{"formula": "triclinic zinc indium gallium germanide (Zn₂In₂GaGe)", "sg": "P1", "case": "-1.6% equibiaxial strain in (001)", "xc": "PBEsol", "density of states within about 0.2 eV of the Fermi level [states/eV per atom]": 0.330, "energy relative to the unstrained cell [meV/atom]": 3.825, "mean in-plane stress, positive in tension [GPa]": -1.942}
{"formula": "orthorhombic magnesium aluminum selenide (MgAl₂Se₄)", "sg": "Ima2", "case": "C2-ordered", "xc": "PET-OMat-S (machine-learned potential)", "volume [Å³ per atom]": 25.7}
{"formula": "orthorhombic NbPd₆Cu intermetallic", "sg": "Cmmm", "case": "Cmmm-ordered", "xc": "r2SCAN", "volume [Å³ per atom]": 14.8}
{"formula": "rhombohedral ordered Ga₀.₂In₀.₆Al₀.₂N", "sg": "R3m", "case": "uniaxial ε_[112̄0] = -2.25%, ε⊥ = 0", "xc": "HISS", "computed smallest direct gap [eV]": 1.833}
{"formula": "orthorhombic MnCo₂Pd₅ intermetallic", "sg": "Cmmm", "xc": "SevenNet-0 (machine-learned potential)", "shear modulus (Hill average) [GPa]": 36.50, "Young's modulus (Hill average) [GPa]": 99.57, "Poisson's ratio (Hill average)": 0.364, "longitudinal speed of sound in a polycrystal [km/s]": 4.084, "transverse speed of sound in a polycrystal [km/s]": 1.888, "elastic Debye temperature [K]": 260.9}
{"formula": "rhombohedral Sb₂Se₂Te", "sg": "R3m", "xc": "HSE06+D3", "volume [Å³ per atom]": 28.5, "experiment": "volume 28.79 Å³/atom (diffraction)"}
{"formula": "orthorhombic calcium magnesium lead phosphide (CaMgPb₂P₄)", "sg": "Ama2", "xc": "r2SCAN", "density [g/cm³]": 4.310, "mean distance to the nearest neighbour [Å]": 2.581, "lattice constant a [Å]": 8.555, "lattice constant b [Å]": 8.778, "lattice constant c [Å]": 12.37}
{"formula": "trigonal Ba₂Li₆In intermetallic", "sg": "P3̄m1", "xc": "WC", "computed band gap [eV]": 0.00}
{"formula": "CaAgTeF", "sg": "P4/nmm", "xc": "DD-r2SCANH", "computed smallest direct gap [eV]": 2.558}
{"formula": "δ-Ga₃Ni₅", "xc": "LDA", "density of states within about 0.2 eV of the Fermi level [states/eV per atom]": 0.484}
{"formula": "tetragonal INdO", "sg": "P4/nmm", "xc": "PBEsol+SOC", "net moment [μB per atom]": 0.99}
{"formula": "trigonal As₂In₃N", "sg": "P3m1", "xc": "HSE06", "density of states within about 0.4 eV of the Fermi level [states/eV per atom]": 0.073}
{"formula": "triclinic NaSbTe₂", "sg": "P1", "case": "P1-ordered, unlike-pair fraction 58%", "xc": "PET-OMat-S (machine-learned potential)", "energy of formation [eV per atom]": -0.44}
{"formula": "ScPt2Ag", "sg": "P4/mmm", "xc": "HSE06", "remark": "doubtful: it includes the strain energy of another functional's geometry", "energy of formation [eV per atom]": -0.94}
{"formula": "Rh4Co5", "sg": "I4/mmm", "xc": "PET-OMat-S (machine-learned potential)", "shear modulus (Hill average) [GPa]": 104.4, "Young's modulus (Hill average) [GPa]": 232.6, "elastic constant C11 [GPa]": 281.9, "elastic constant C12 [GPa]": -26.61, "elastic constant C13 [GPa]": 54.45, "elastic constant C33 [GPa]": 177.3}
{"formula": "tetragonal Cr₄Al₃ intermetallic", "sg": "I4/mmm", "xc": "PBEsol", "density of states within about 0.2 eV of the Fermi level [states/eV per atom]": 0.486, "spin polarisation near the Fermi level [%]": 0.86, "largest spin moment on one atom [μB]": 0.804}
{"formula": "monoclinic S₃Se₂TeZr₃", "sg": "Cm", "case": "-4.5% equibiaxial strain in (001)", "xc": "GFN1-xTB (tight binding)", "density of states within about 0.2 eV of the Fermi level [states/eV per atom]": 0.889}
{"formula": "BaRu2Ga5", "sg": "Immm", "xc": "PBEsol", "bulk modulus [GPa]": 56}
{"formula": "NaF5", "sg": "I41/amd", "case": "at 5 GPa", "xc": "GW (G0W0 from r2SCAN)", "computed smallest direct gap [eV]": 2.185, "median energy of the optical transitions [eV]": 2.523}
{"formula": "rhombohedral bismuth nickel oxide (BiNiO₃)", "sg": "R3c", "case": "under uniaxial strain of +1% in the [0001] direction", "xc": "GAM", "volume [Å³ per atom]": 12.4}
{"formula": "trigonal S₃SeSn₃Te₂", "sg": "P3m1", "xc": "r2SCAN+D3(BJ)", "energy of formation [eV per atom]": -0.34}
{"formula": "YNiSb", "sg": "F-43m", "xc": "SCAN", "volume [Å³ per atom]": 20.7, "experiment": "volume 20.96 Å³/atom (diffraction)"}
{"formula": "tetragonal Cu₂GePY", "sg": "I4mm", "xc": "PBEsol", "lattice constant a [Å]": 3.921, "lattice constant c [Å]": 10.11, "density [g/cm³]": 6.828, "mean distance to the nearest neighbour [Å]": 2.484}
{"formula": "orthorhombic ordered Zr₀.₅Ti₀.₅Si", "sg": "Pmm2", "case": "at 6 GPa", "xc": "SCAN", "density of states within about 0.4 eV of the Fermi level [states/eV per atom]": 0.493}